Simulation summary

Crystal, Space group, Method, Remark, Formation energy per atom [eV atom⁻¹], experiment
Pt3SiGe4, R3m, DFT-r2SCAN, -, -0.06, -
Ba2RuRhGe2, "P-4m2, tetragonal", revTPSS, -, -0.60, -
HfMnPt2, I4/mmm, DFT-PBEsol, -, -0.75, -
Ga4S4TeSe, "Imm2, orthorhombic", DFT-PBEsol, -, -0.60, -
Al3AsSb2, P-3m1, OFR2, -, -0.07, -
Fe4As3PTe4, "P1, triclinic", DFT-PBEsol, -, -0.37, -
HfRhNiCu, "Pmmm, orthorhombic", r2SCAN+rVV10, -, -0.56, -
SrLa2Se3, P-3m1, DFT-HSE06, -, -2.21, -
HfMoZrCN2, "Cmcm, orthorhombic", PET-OMat-S (machine-learned potential), -, -1.04, -
Ti3Pt2PdZn2Al, Amm2, DFT-HSE06, -, -0.79, -
CaCu2Zn2, "I4/mmm, tetragonal", AM05, -, -0.11, -
Sr3InO, "Pm-3m, cubic", DFT (LDA), -, -1.49, -
Nb3Mo5, "P-4m2, tetragonal", DFT-HSE06, doubtful: it includes the strain energy of another functional's geometry, -0.10, -
Nb3PtN, "Pmmm, orthorhombic", DFT-PBEsol, -, -0.74, -
Ti3Se5Te, "P3m1, trigonal", DFT (LDA), doubtful: it includes the strain energy of another functional's geometry, -1.07, -
Y3LuZr2P6, "Amm2, orthorhombic", PET-OMat-S (machine-learned potential), -, -1.53, -
Ca2Zn3CdSe2Te4, "C2, monoclinic", DFT-r2SCAN, -, -0.97, -
strontium orthoplumbate, "P2_1/m, monoclinic", r2SCAN+rVV10, -, -2.11, "Sr2PbO4 (Pbam): formation enthalpy = -1565 kJ/mol (powder, 298.15 K, isoperibol solution calorimetry in 6M HCl)"
ordered Sn0.5Ge1.5O3, "R3, rhombohedral", r2SCAN+rVV10, -, -1.56, -
Hf2Ti4C3N, C2, PET-OMat-S (machine-learned potential), -, -1.02, -
KAlSiO4, "I-4, tetragonal", r2SCAN+D4, -, -3.02, KAlSiO4 (kaliophilite): formation enthalpy = -2124.7 kJ/mol (298.15 K)
BaPtIn3, I4mm, DFT-r2SCAN, -, -0.69, -
CsScCdI6, P312, DFT (LDA), -, -1.39, -
aluminum niobate, "P2/c, monoclinic", DFT-PBEsol, -, -2.94, -
Sc2InYN4, P2/m, DFT (LDA), -, -1.70, -
Sc2O2IBr, "C2/m, monoclinic", vdW-DF2, -, -3.01, -
Zn2Si, Immm, PET-OMat-S (machine-learned potential), -, 0.21, -
Ta2W2Ir, "I4/mmm, tetragonal", DFT-HSE06, -, -0.27, -
Mg4TaNbN6, Cm, DFT-HSE06, doubtful: it includes the strain energy of another functional's geometry, -1.09, -
InBi3Sb4O12, "P1, triclinic", DFT-PBEsol, -, -1.30, -
BaPt, "P6_3/mmc, hexagonal", MACE-MPA-0 (machine-learned potential), -, -0.75, -
Fr2Na3I2Br3, C2/m, DFT-r2SCAN, -, -1.82, -